{"compound": "In2GaAsSb2", "space_group": "Imm2", "method": "SCAN", "remark": "doubtful: it includes the strain energy of another functional's geometry", "ΔH_f [eV atom⁻¹]": -0.18}
{"compound": "RuNiSi4", "space_group": "C2/m", "method": "DFT (PBEsol)", "ΔH_f [eV atom⁻¹]": -0.46}
{"compound": "eta-AuSn4", "space_group": "Ccce", "method": "r²SCAN+rVV10", "remark": "doubtful: it includes the strain energy of another functional's geometry", "ΔH_f [eV atom⁻¹]": -0.02, "measured": "AuSn4 (Aea2): formation enthalpy -39.5 kJ/mol (by solution calorimetry)"}
{"compound": "SbGaSe2Te", "space_group": "Cm", "method": "PBE+D3(BJ)", "ΔH_f [eV atom⁻¹]": -0.28}
{"compound": "Fe2AlGaF10", "space_group": "C2/m", "method": "DFT (PBE)", "ΔH_f [eV atom⁻¹]": -2.55}
{"compound": "intermetallic Ag5CuSn2", "space_group": "P21/m", "method": "DFT-LDA", "ΔH_f [eV atom⁻¹]": 0.00}
{"compound": "thortveitite-type manganous pyrophosphate", "space_group": "C2/m", "method": "WC", "remark": "not the ground state; doubtful: it includes the strain energy of another functional's geometry", "ΔH_f [eV atom⁻¹]": -2.11}
{"compound": "intermetallic RhCu", "space_group": "P-6m2", "method": "DFT (PBE)", "ΔH_f [eV atom⁻¹]": 0.09}
{"compound": "manganese cobalt phosphide (MnCoP)", "space_group": "Pnma", "method": "SevenNet-l3i5 (machine-learned potential)", "ΔH_f [eV atom⁻¹]": -0.67}
{"compound": "indium aluminum sulfide (InAlS3)", "space_group": "R-3", "method": "SCAN", "remark": "doubtful: it includes the strain energy of another functional's geometry", "ΔH_f [eV atom⁻¹]": -0.99}
{"compound": "rock-salt sodium bromide", "method": "DFT (r2SCAN)", "ΔH_f [eV atom⁻¹]": -1.91, "measured": "formation enthalpy -361 kJ/mol (cubic, 298 K)"}
{"compound": "zinc-blende GaAs", "space_group": "F-43m", "method": "DFT (PBE)", "ΔH_f [eV atom⁻¹]": -0.35, "measured": "formation enthalpy -17.7 kcal/mol (298 K)"}
{"compound": "hafnium tantalum nitride (HfTaN2)", "space_group": "P-6", "method": "DFT (PBE)", "ΔH_f [eV atom⁻¹]": -1.32}
{"compound": "strontium copper oxide (SrCu2O3)", "space_group": "Pmmn", "method": "PBE+D3", "remark": "doubtful: it includes the strain energy of another functional's geometry", "ΔH_f [eV atom⁻¹]": -1.33}
{"compound": "cobalt metastannate", "space_group": "R-3", "method": "r²SCAN+rVV10", "remark": "doubtful: it includes the strain energy of another functional's geometry", "ΔH_f [eV atom⁻¹]": -1.57}
{"compound": "potassium sodium aluminum arsenide (K2NaAlAs2)", "space_group": "Ibam", "method": "DFT (PBEsol)", "remark": "doubtful: it includes the strain energy of another functional's geometry", "ΔH_f [eV atom⁻¹]": -0.56}
{"compound": "Ta2W3Ge2Si8", "space_group": "Fmm2", "method": "DFT-LDA", "remark": "doubtful: it includes the strain energy of another functional's geometry", "ΔH_f [eV atom⁻¹]": -0.37}
{"compound": "Sb4As3Br3", "space_group": "C2/m", "system": "2D form, 1-layer slab", "method": "PET-OMAD-S (machine-learned potential)", "remark": "doubtful: it includes the strain energy of another functional's geometry", "ΔH_f [eV atom⁻¹]": -0.16}
{"compound": "hafnium zirconium tin selenide (HfZrSn2Se8)", "space_group": "C2", "method": "r²SCAN+rVV10", "remark": "doubtful: it includes the strain energy of another functional's geometry", "ΔH_f [eV atom⁻¹]": -0.75}
{"compound": "Li2AgSb", "space_group": "Cmcm", "method": "SCAN", "remark": "doubtful: it includes the strain energy of another functional's geometry", "ΔH_f [eV atom⁻¹]": -0.45}
{"compound": "romarchite (stannous oxide)", "method": "MACE-MPA-0 (machine-learned potential)", "remark": "doubtful: it includes the strain energy of another functional's geometry", "ΔH_f [eV atom⁻¹]": -1.40, "measured": "formation enthalpy -285.8 kJ/mol, or -1.481 eV/atom (romarchite)"}
{"compound": "lithium bismuth hafnium oxide (LiBiHf2O6)", "space_group": "R3", "method": "SevenNet-l3i5 (machine-learned potential)", "ΔH_f [eV atom⁻¹]": -2.70}
{"compound": "yttrium(III) oxide", "space_group": "R-3c", "method": "DFT (PBE)", "ΔH_f [eV atom⁻¹]": -3.54, "measured": "Y2O3 (cubic, Ia-3): formation enthalpy -455.4 kcal/mol (298 K)"}
{"compound": "ordered Nb0.25Ta0.75O2", "space_group": "C2/m", "method": "DFT (PBE)", "remark": "doubtful: it includes the strain energy of another functional's geometry", "ΔH_f [eV atom⁻¹]": -2.61}
{"compound": "MgZnSi2O6", "space_group": "Cm", "method": "MACE-MPA-0 (machine-learned potential)", "ΔH_f [eV atom⁻¹]": -2.46}
{"compound": "In2Te3", "space_group": "R-3m", "method": "PBE+D3(BJ)", "ΔH_f [eV atom⁻¹]": -0.25, "measured": "In2Te3 (F-43m): formation enthalpy -47 kcal/mol (298 K)"}
{"compound": "rhodium silicide", "space_group": "P21/c", "method": "DFT (PBE)", "ΔH_f [eV atom⁻¹]": -0.80, "measured": "RhSi (P213): formation enthalpy -122.17 kJ/mol, or -0.63312 eV/atom"}
{"compound": "ordered Al0.75Ga0.25P", "space_group": "P-43m", "method": "MS2", "ΔH_f [eV atom⁻¹]": -0.68}
{"compound": "In4Ga2TeSe5", "space_group": "Cm", "method": "PBE+D4", "remark": "doubtful: it includes the strain energy of another functional's geometry", "ΔH_f [eV atom⁻¹]": -0.43}
{"compound": "BiSbTe3", "space_group": "R3m", "method": "r²SCAN+rVV10", "remark": "doubtful: it includes the strain energy of another functional's geometry", "ΔH_f [eV atom⁻¹]": -0.20}
{"compound": "CdZn3SO3", "space_group": "Pm", "method": "SevenNet-l3i5 (machine-learned potential)", "ΔH_f [eV atom⁻¹]": -1.10}
{"compound": "barium tin arsenide (Ba2SnAs2)", "space_group": "Cmc21", "method": "PET-MAD-S 1.6 (machine-learned potential)", "ΔH_f [eV atom⁻¹]": -1.09}